Computed values

formula  symmetry  case  method  remark  result  measured
K2Li2HfS4  C2/m  +2.25% shear strain between [010] and [001]  r²SCAN+rVV10+SOC  doubtful  hole mass (harmonic mean over directions) 0.756 m_e  -
LaCoGa6  P4/mmm  -  PBEsol  -  formation energy -0.46 eV/atom  -
PdNi7  P-6m2  -  HSE06  doubtful: the cell isn't fully relaxed  formation energy -0.10 eV/atom  -
Pd2Sn3  P63/mmc  -1.5% biaxial strain in the (10-10) plane  HSE06  -  volume 21.1 Å³/atom  -
B2PSb  R3m  -  PBEsol  -  elastic Debye temperature 622.1 K  -
Mn4Co8SnPb3  Pm-3m  +1.6% uniaxial strain along [001], other dimensions held  r²SCAN  -  magnetic moment 1.35 μB/atom  -
Na2Hg2CaBi2  R-3m  -  SCAN+rVV10  -  formation energy -0.43 eV/atom  -
KLiMnO2  C2/m  spins ferromagnetic  PBEsol  doubtful: the gap is so narrow that the bands may be inverted  hole mass (harmonic mean over directions) 1.911 m_e  -
Ni4V2Ge5  Ibam  +2% uniaxial strain along [100], other dimensions held  HSE06  -  computed band gap 0.00 eV  -
LuZnPTe  R-3m  -  vdW-DF-C09  -  density of states within about 0.2 eV of the Fermi level 0.084 states/eV per atom  -
PSF3  Pmn21  at 8 GPa  HSE06+D3  -  longest distance from S to its first shell of neighbours 1.845 Å; change in volume -30.83 %  -
Cr4CoNiB4  Pmmm  +2% biaxial strain in the (100) plane  OFR2  -  density of states within about 0.2 eV of the Fermi level 0.697 states/eV per atom  -
CsYMnCl6  P-31m  -  r²SCAN  -  magnetic moment 0.56 μB/atom  -
SrLaBiZrO6  R3  -  HSE06+BSE  -  reflectance at 589 nm 14.89 %; refractive index at 589 nm 2.257  -
2H-CuAlO2  P63/mmc  +1.6% uniaxial strain along [11-20]  DD-r²SCANH  -  computed band gap 3.81 eV  -
Ca6SbP5  P31m  -  r²SCAN  -  formation energy -1.20 eV/atom  -
Ir3Pd2  I4/mmm  -  PET-OMat-S (machine-learned potential)  -  formation energy 0.12 eV/atom  -
SrTiF6  Fm-3m  -  HSE06+BSE  -  binding energy of the lowest direct exciton 3.974 eV; energy of the lowest bright exciton 4.308 eV; refractive index at 589 nm with excitons 1.534  -
Al5PtCo2  I4/mmm  -  optPBE-vdW  -  formation energy -0.54 eV/atom  -
CuInW2O8  C2/c  -  PET-MAD-S 1.6 (machine-learned potential)  -  volume 11.6 Å³/atom  volume 11.68 Å³/atom (diffraction)
TbYIn2Al4  P4/mmm  -  r²SCAN+SOC  -  density of states within about 0.2 eV of the Fermi level 0.424 states/eV per atom; largest spin moment on one atom 5.865 μB; largest orbital moment on one atom, in size 0.420 μB  -
AgCu3Au3In  P-6m2  at 6 GPa  MACE-MPA-0 (machine-learned potential)  -  volume 15.7 Å³/atom  -
alpha-As2Te3  C2/m  +1% uniaxial strain along [001]  r²SCAN+D3(BJ)  -  longest distance from As to its first shell of neighbours 2.988 Å; mean transverse strain -0.196 %  -
Ce2AsCl2I  P4mm  +2% uniaxial strain along [001]  PET-OMat-S (machine-learned potential)  -  volume 27.1 Å³/atom  -